orthorhombic AlGaCaS₄ (space group Cmcm) was studied in r²SCAN+rVV10 (remark: doubtful), where its hole mass (harmonic mean over directions) equals 1.341 m_e. TiTaMnIr (space group F-43m) was studied in AM05, where its energy of formation equals -0.48 eV/atom. trigonal Ga₂InN₂As (space group P3m1) was studied in r²SCAN, where its volume equals 16.3 Å³/atom. monoclinic CdPO₂Cl (space group P2₁/m) was studied in PBEsol (remark: without LO-TO splitting), where its top optical phonon equals 804 cm-1. Within LDA, orthorhombic OsLaSi₃ (space group Fmm2) is found to have a density of states within about 0.4 eV of the Fermi level of 0.367 states/eV per atom. tetragonal In₂CuAgSe₄ (space group I4̄) (+4.5% shear strain between [001] and [100]) was studied in PET-OMAD-S (machine-learned potential) (remark: without LO-TO splitting), where its top optical phonon equals 207 cm-1. orthorhombic AlYO₃ (space group Imma) (-2% uniaxial strain along [100]) was studied in r²SCAN, where its energy relative to the unstrained cell equals 4.728 meV/atom and its uniaxial stress, positive in tension equals -7.573 GPa. Within r²SCAN, La2NiZnB (space group P4/mmm) is found to have a density of states within about 0.4 eV of the Fermi level of 0.754 states/eV per atom and a highest zone-centre vibration of the computed cell of 726.9 cm⁻¹. Within PBEsol, orthorhombic W₂VHf (space group Cmmm) (remark: without LO-TO splitting) is found to have a top optical phonon of 257 cm-1. hexagonal Ta₃InB₈ (space group P6/mmm) was studied in BLYP, where its calculated band gap equals 0.00 eV. NiAs-type CuSn (+3% shear strain between [0001] and [11-20]) was studied in optB88-vdW, where its lowest optical phonon at the zone centre (negative if imaginary) equals 89.07 cm⁻¹. ZnYAl4 (space group Immm) was studied in PBEsol, where its energy of formation equals -0.21 eV/atom. Within HSE06, cubic AlIrZrMg (space group F4̄3m) is found to have an elastic constant C44 of 106.5 GPa, a Poisson's ratio (Hill average) of 0.301, a longitudinal speed of sound in a polycrystal of 5.424 km/s, a transverse speed of sound in a polycrystal of 2.892 km/s and an elastic Debye temperature of 378.5 K. tetragonal Mg₄CsSb₃ (space group P4/mmm) (at 2 GPa) was studied in HISS+SOC, where its lowest optical phonon at the zone centre (negative if imaginary) equals 51.04 cm⁻¹. tetragonal Zn₂Ba₂OSe₂F₂ (space group I4/mmm) was studied in optB88-vdW, where its mean electron mass equals 0.34 m_e. Within vdW-DF3-opt2, cubic RuYNaH₆ (space group F4̄3m) (-2.4% biaxial strain in the (111) plane) is found to have a volume of 9.1 Å³/atom. Experimentally, LiO (P63/mmc) has an optical gap of 3.0 eV (powder, 295 K, UV/Vis diffuse reflectance). Within rSCAN, LiO (space group P-62m) is found to have a calculated smallest direct gap of 3.403 eV. Within r²SCANh, monoclinic ordered Cs₂SiAs₀.₅P₁.₅ (space group Cm) is found to have a calculated band gap of 2.07 eV. Within HSE06, orthorhombic InZn₂AuLa (space group F222) is found to have a calculated band gap of 0.00 eV. Within PBEsol+DMFT, hexagonal CrAs₂ (space group P6̄m2) is found to have a largest lasting moment of a d shell in the paramagnet of 0.177 μB and a largest instantaneous moment of a d shell of 2.029 μB. triclinic ordered HfS₂Br₀.₅Cl₁.₅ (space group P1) was studied in rVV10, where its volume equals 24.3 Å³/atom. Within r²SCAN, Sr2Au3Si (space group R-3m) is found to have a lowest optical phonon at the zone centre (negative if imaginary) of 27.97 cm⁻¹. Within optB86b-vdW, trigonal ZnHg₂ (space group P3̄m1) is found to have a density of states within about 0.2 eV of the Fermi level of 0.309 states/eV per atom. Within PBEsol, NbTi2MoB4 (space group Amm2) is found to have an elastic Debye temperature of 851.3 K.